Simulation summary

MACE-MPA-0+D3(BJ) (machine-learned potential) run on rock-salt CaSe (space group Fm-3m), +1% uniaxial strain parallel to [001] finished: energy difference ΔE with respect to the unstrained lattice = 0.896 meV atom⁻¹, uniaxial tensile stress (negative in compression) = 1.096 GPa
PBEsol run on tetragonal ordered Li2Se0.5S0.5 (space group P4/mmm) finished: lattice thermal conductivity (κ_xx + κ_yy + κ_zz)/3 at 300 K = 8.036 W/m-K, phonon thermal conductivity perpendicular to the c-axis at 300 K = 8.571 W/m-K, c-axis κ_lat at 300 K = 6.966 W/m-K, average lattice thermal conductivity of the isotopically pure crystal at 300 K = 8.451 W/m-K
LDA run on tetragonal ordered Ga0.75Al0.25P (space group I-42m) finished: hole effective mass m_h* harmonically averaged over directions = 0.240 m0
PBEsol run on calcite CaCO3, at 10 GPa (remark: without LO-TO splitting) finished: highest optical phonon frequency at Γ = 1486 cm-1 [observed: CaCO3 (calcite, R-3c): highest zone-centre phonon = 1440 cm⁻¹ (powder, film, micro-Raman)]
PBEsol run on tetragonal CdTi (space group P4/nmm) (remark: doubtful) finished: Fermi-surface average of v_F = 3.747 10⁵ m/s
WC run on Zr2TaC3 (space group I4/mmm) finished: electronic density of states near the Fermi level (within about 0.2 eV) = 0.238 states/eV per atom
PBEsol run on cubic AlP, -2% uniaxial strain parallel to [001] finished: hole effective mass m_h* harmonically averaged over directions = 0.341 m0, energy difference ΔE with respect to the unstrained lattice = 2.085 meV atom⁻¹, uniaxial tensile stress (negative in compression) = -1.566 GPa
PBE+D3(BJ) run on tetragonal ZnNaSb (space group P4/nmm), at 2 GPa finished: electronic density of states near the Fermi level (within about 0.2 eV) = 0.069 states/eV per atom
PBEsol run on sphalerite ZnSe, (001) biaxial strain, ε = +2.4% finished: lowest optical-branch frequency at the BZ center (negative for an imaginary mode) = 200.1 cm-1, lattice thermal conductivity (κ_xx + κ_yy + κ_zz)/3 at 300 K = 17.03 W/m-K, phonon thermal conductivity perpendicular to the c-axis at 300 K = 17.29 W/m-K, c-axis κ_lat at 300 K = 16.51 W/m-K, average lattice thermal conductivity of the isotopically pure crystal at 300 K = 17.93 W/m-K [observed: unstrained ZnSe (F-43m): thermal conductivity = 18 W/(m K) (300 K, CVD material); unstrained ZnSe (cubic, F-43m): thermal conductivity = 18 W/(m K) (single crystal)]
PBEsol run on antifluorite Rb2S, at 2 GPa finished: unit cell dimension a = 7.439 Å, ρ = 3.275 g/cm^3, average nearest-neighbor distance ⟨d_NN⟩ = 3.221 Å, minimum first-shell coordination distance d_min of S = 3.221 Å, longest S–neighbour distance in the first coordination sphere = 3.221 Å, relative volume change = -8.808 % [observed: Rb2S (CaF2 type (C1), Fm-3m) at ambient pressure: a = 7.64 Å; Rb2S (cubic, Fm-3m) at ambient pressure: density = 2.91 g/cm³ (298 K)]
PBEsol run on ZnCdSeTe (space group Pmm2) finished: cell volume per atom = 28.0 Å^3/atom
PBEsol run on rock-salt SrO, (001) biaxial strain, ε = -3% (remark: without LO-TO splitting) finished: highest optical phonon frequency at Γ = 270 cm-1 [observed: unstrained SrO (Fm-3m): highest zone-centre phonon = 224.2 cm⁻¹ (TO mode)]
PBEsol run on NiAs-type CuSn (space group P63/mmc), +1% uniaxial strain parallel to [0001] finished: in-plane ρλ product = 8.572 10⁻¹⁶ Ω m², ρλ figure of merit for c-axis transport = 10.21 10⁻¹⁶ Ω m², energy difference ΔE with respect to the unstrained lattice = 0.758 meV atom⁻¹, uniaxial tensile stress (negative in compression) = 1.300 GPa
PBEsol on HSE06 bands with spin–orbit coupling run on zinc-blende ZnO finished: one-third of the trace of the electron mobility tensor at 300 K = 314.1 cm2/V·s [observed: ZnO (P63mc): electron mobility = 190 cm²/(V s) (9e+16 carriers per cm³, 298 K, Hall mobility, n-type, before plasma treatment, van der Pauw)]
r2SCAN run on cubic Zn3Na (space group Pm-3m) finished: cell volume per atom = 17.2 Å^3/atom
PBEsol run on rock-salt YS (space group Fm-3m) finished: cell volume per atom = 20.3 Å^3/atom [observed: volume = 20.65 Å³/atom (diffraction)]
PBEsol run on rhombohedral TaSiC2 (space group R-3m) finished: cell volume per atom = 9.7 Å^3/atom
PBEsol run on cubic In3BP4 (space group P-43m) (remark: doubtful) finished: orientationally averaged electronic relative permittivity ε_r,∞ = 13.32, lattice thermal conductivity (κ_xx + κ_yy + κ_zz)/3 at 300 K = 20.28 W/m-K, average lattice thermal conductivity of the isotopically pure crystal at 300 K = 20.44 W/m-K, mean long-wavelength refractive index = 3.650
r2SCAN run on CsCl-type PdMg, (001) biaxial strain, ε = +1% (remark: doubtful) finished: Fermi-surface average of v_F = 7.019 10⁵ m/s, ρλ figure of merit for c-axis transport = 12.30 10⁻¹⁶ Ω m², energy difference ΔE with respect to the unstrained lattice = -2.995 meV atom⁻¹
r2SCAN run on tetragonal PbCdS2 (space group P-4m2) finished: ρ = 5.263 g/cm^3, average nearest-neighbor distance ⟨d_NN⟩ = 2.639 Å, unit cell dimension a = 4.347 Å, unit-cell parameter c = 6.407 Å, mean distance between the lead site and the 4 closest atoms = 2.840 Å
PBEsol run on delafossite AgRhO2 (space group R-3m) finished: calculated energy band gap = 0.41 eV [observed: optical gap = 1.7 eV (the onset of absorption, at an unstated temperature, by diffuse reflectance, on a powder in KBr)]
PBEsol0 run on trigonal GaScYN3 (space group P3m1), (0001) biaxial strain, ε = -2.25% finished: calculated minimum direct energy gap = 3.431 eV
PBE run on face-centered cubic Sr (remark: doubtful: the average over energy may be far from the value at the Fermi level itself, and can even change the other way) finished: electronic density of states near the Fermi level (within about 0.4 eV) = 1.274 states/eV per atom
HSEsol run on tetragonal Pb2MgS2Se (space group I4/mmm) finished: calculated energy band gap = 1.54 eV
PBEsol run on AlB2-type ZrB2 finished: electronic density of states near the Fermi level (within about 0.2 eV) = 0.098 states/eV per atom, direction-averaged Drude plasma frequency = 4.413 eV, bare in-plane plasma frequency ω_p,ab = 4.510 eV, ħω_p,c = 4.213 eV, (ρλ)_avg over directions = 23.25 10⁻¹⁶ Ω m², in-plane ρλ product = 22.13 10⁻¹⁶ Ω m²
LDA run on A15 SnNb3 (space group Pm-3n) (remark: doubtful) finished: electronic density of states near the Fermi level (within about 0.4 eV) = 1.068 states/eV per atom
PBEsol run on perovskite KMgF3 (space group Pm-3m), +2.4% biaxial strain in the (001) plane finished: lowest optical-branch frequency at the BZ center (negative for an imaginary mode) = 125.7 cm-1, lattice thermal conductivity (κ_xx + κ_yy + κ_zz)/3 at 300 K = 4.810 W/m-K, phonon thermal conductivity perpendicular to the c-axis at 300 K = 4.304 W/m-K, c-axis κ_lat at 300 K = 5.824 W/m-K, average lattice thermal conductivity of the isotopically pure crystal at 300 K = 4.860 W/m-K [observed: unstrained KMgF3 (Pm-3m): thermal conductivity = 10 W/(m K) (295 K)]
AM05 run on hexagonal AuScGe (space group P63mc), (0001) biaxial strain, ε = -3% finished: energy difference ΔE with respect to the unstrained lattice = 30.14 meV atom⁻¹, direction-averaged in-plane stress σ_ip (positive for tension) = -9.143 GPa
PBEsol run on GaScIn2N4 (space group I-4m2) finished: cell volume per atom = 11.5 Å^3/atom
GW (G0W0 from PBE) run on B3 AlAs, (110) biaxial strain, ε = -0.8% finished: calculated minimum direct energy gap = 2.773 eV [observed: unstrained AlAs (zincblende, F-43m): smallest direct gap = 3.03 eV (300 K, excitonic gap, high impurity content, photoluminescence)]
r2SCAN run on tetragonal PtRhCu2 (space group I4/mmm) finished: elastic constant C13 = 197.6 GPa, elastic constant C33 = 220.2 GPa, elastic constant C44 = 99.20 GPa, direction-averaged Drude plasma frequency = 5.231 eV, bare in-plane plasma frequency ω_p,ab = 5.484 eV, ħω_p,c = 4.687 eV
WC run on L12 Al3Sc finished: cell volume per atom = 16.9 Å^3/atom